With DFT-r2SCAN, we obtain for MoCuFeAl (P4mm) a N(E) within ~0.2 eV of EF of 0.581 states/eV per atom and an average Fermi velocity of 3.432 10⁵ m/s. Calculations on Ba2GaTaO6 (Fm-3m) with B1WC yield a theoretical minimum vertical band gap of 5.424 eV. When unstrained Cu2CdSiTe4 (stannite, I-42m) is measured, the density is 5.86 g/cm³ (300 K, X-ray). When unstrained Cu2CdSiTe4 (tetragonal, I-42m) is measured, a = 6.12, c = 11.79 Å. Calculations on stannite Cu2CdSiTe4 (I-42m) (under biaxial strain of +1% in the (001) plane) with DFT-HSE06 yield a lattice constant a of 6.226 Å, a c lattice constant of 11.76 Å, a crystallographic density Dx of 5.669 g cm⁻³, an average nearest-neighbor distance ⟨dNN⟩ of 2.597 Å, a minimum first-shell coordination distance d_min of Si of 2.542 Å and a maximum first-shell Si–neighbour separation r_max of 2.542 Å. When TiCu2Al (Fm-3m) is measured, the volume is 13.66 Å³/atom (diffraction). With SCAN, we obtain for L21 TiCu2Al a cell volume per atom of 13 Å^3/atom.